Simulation summary

According to DFT-PBE, a sheet of GeBiSbSe4 (remark: doubtful) has an electron affinity (EA) of 5.54 eV.
According to HSE06@PBE, an ultrathin sheet of Ga2TeS (remark: doubtful) has an electron affinity (EA) of 3.48 eV.
According to SCAN, monoclinic SnSi3 (100) in P2/m, monoclinic (H-passivated thin film, t = 11.4 Å) has an electron affinity (EA) of 3.86 eV.
At the optB88-vdW level, monoclinic Pb6SeS5 (010) in C2/m, monoclinic (19.2 Å thin film) shows an electron affinity (EA) of 4.18 eV.
According to DFT-PBEsol, the (11-20) surface of InAl2P2As in P3m1 (4.0 Å film) has an electron affinity (EA) of 3.79 eV.
According to WC, rhombohedral InBP2 (11-20) in R3m, rhombohedral (3.7 Å thin film) has an electron affinity (EA) of 4.17 eV.
According to DFT-PBEsol, a slab model of the (111) surface of Na2S (~11 Å thick, outermost Na replaced by Ag) has an electron affinity (EA) of 4.71 eV.
According to DFT-PBE, the (11-20) surface of YAlO3 in R-3c (8.0 Å film) has an electron affinity (EA) of 2.50 eV.
At the HSE06@PBE level, tetragonal YOF (100) (9.5 Å thin film) shows an electron affinity (EA) of 1.04 eV.
At the DFT (LDA) level, a slab model of the (001) surface of InCuNa2P2 (thickness ≈ 7 Å) shows an electron affinity (EA) of 2.50 eV.
According to DFT-PBE, rhombohedral HfCaO2F2 (11-20) in R3m, rhombohedral (7.3 Å thin film) has an electron affinity (EA) of 1.14 eV.
According to DFT (r2SCAN), the (010) surface of Ga3AlN4 in Cm (6.3 Å film) has an electron affinity (EA) of 3.63 eV.
At the WC level, rocksalt PbTe (001) (19.3 Å thin film) shows an electron affinity (EA) of 3.76 eV. Experiment gives PbTe (Fm-3m) an electron affinity of 4.6 eV (photoemission).
At the LAK level, the (100) surface of NbVO5 in Pmn21 (7.4 Å film) shows an electron affinity (EA) of 4.87 eV.
At the DFT (r2SCAN) level, hexagonal CdCsBr3 (10-10) in P63/mmc, hexagonal (6.6 Å thin film) shows an electron affinity (EA) of 2.16 eV.
At the DFT (r2SCAN) level, trigonal ZnCdO2 (11-20) in P3m1, trigonal (16.8 Å thin film) shows an electron affinity (EA) of 4.85 eV.
According to DFT-PBEsol, the (001) surface of TeO2 in P43212 (9.3 Å film) has an electron affinity (EA) of 2.90 eV.
At the DFT (r2SCAN) level, orthorhombic Ta2O5 (010) in Cmmm, orthorhombic (6.5 Å thin film) shows an electron affinity (EA) of 3.50 eV. When Ta2O5 (phase not stated) is measured, the electron affinity is 3.3 eV.
At the PBE0@PBE level, monoclinic AlGa2InP4 (010) in Cm, monoclinic (7.9 Å thin film) shows an electron affinity (EA) of 3.50 eV.
According to DFT (r2SCAN), trigonal Zn6As3BrCl2 (10-10) in P31m, trigonal (18.5 Å thin film) has an electron affinity (EA) of 4.16 eV.
According to LAK, trigonal AlBN2 (11-20) in P3m1, trigonal (4.3 Å thin film) has an electron affinity (EA) of 2.76 eV.
At the DFT-PBEsol level, the (001) surface of periclase (MgO) (10.5 Å thin film) shows an electron affinity (EA) of 1.61 eV. In experiments on MgO (Fm-3m), the electron affinity is 0.85 eV.
According to DFT-PBEsol, the (001) surface of Li4PH in I41/a (9.0 Å film) has an electron affinity (EA) of 1.98 eV.
At the hybrid DFT (HSE06) level, CuPt-ordered AlInP2 (11-20) (8.1 Å thin film) shows an electron affinity (EA) of 3.78 eV.